Calculated properties

Q: What does r2SCAN give for Ti3V2N5 (space group R-3m) (at p = 5 GPa) (remark: doubtful)?
A: The density of states N(E) averaged over approximately EF ± 0.2 eV is 0.478 states/eV per atom.

Task: estimate the PBEsol result for In2AlGaAs3Sb (space group Amm2) (100% unlike-species pairs, Amm2 ordering).
Answer: D_calc 5.210 g/cm³, mean nearest-neighbour (NN) spacing 2.542 angstrom, cell parameter a 8.456 angstrom, unit cell dimension b 8.475 angstrom and lattice parameter c 11.97 angstrom

Q: What does r2SCAN give for bcc Ag?
A: The atomic volume is 18 Å³ per atom.
Experiment gives Ag (Fm-3m) a volume of 16.87 Å³/atom (diffraction).

Q: What does PBEsol give for NbP (space group P-6m2)?
A: The heat of formation is -1.1 eV per atom.

Q: What does r2SCAN give for KLaHfO4 (space group P4/nmm) (lattice fixed to that of KLaTiO4)?
A: The electron effective mass is 0.97 m₀.

Q: What does RPBE give for MnPtNi2 (space group Cmmm) (remark: not the ground state)?
A: The total magnetic moment per atom is 1.3 μ_B/atom.

Q: What does rev-vdW-DF2 give for NbMoN2 (space group Pnnm) (remark: doubtful: it includes the strain energy of another functional's geometry)?
A: The relative energy vs. the P-3m1 ordering with 25% heteroatomic pairs is -11.25 meV/atom.

Q: What does LDA give for ordered Ga0.625Al0.375Te (space group P3m1) (remark: doubtful: the gap is so narrow that the bands may be inverted)?
A: The directionally averaged hole effective mass (harmonic mean) is 0.198 m₀.

Task: estimate the rev-vdW-DF2 result for InAlPI (space group P4mm).
Answer: atomic volume 27 Å³ per atom

Task: estimate the r2SCAN result for a sheet of InGaSSe (-1% biaxial strain in its plane).
Answer: directionally averaged hole effective mass (harmonic mean) 3.064 m₀, elastic strain energy 2.046 meV/atom and mean in-plane stress (σxx + σyy)/2 (negative in compression) -0.973 N/m

Task: estimate the PBEsol result for Ga3ScO6 (space group Cm).
Answer: D_calc 5.205 g/cm³, mean nearest-neighbour (NN) spacing 1.879 angstrom, cell parameter a 12.54 angstrom, unit cell dimension b 3.109 angstrom, lattice parameter c 5.884 angstrom and lattice parameter β (conventional cell) 103.2 degrees

Task: estimate the PBE result for SmNdFe4Co13 (space group R3m).
Answer: atomic volume 13 Å³ per atom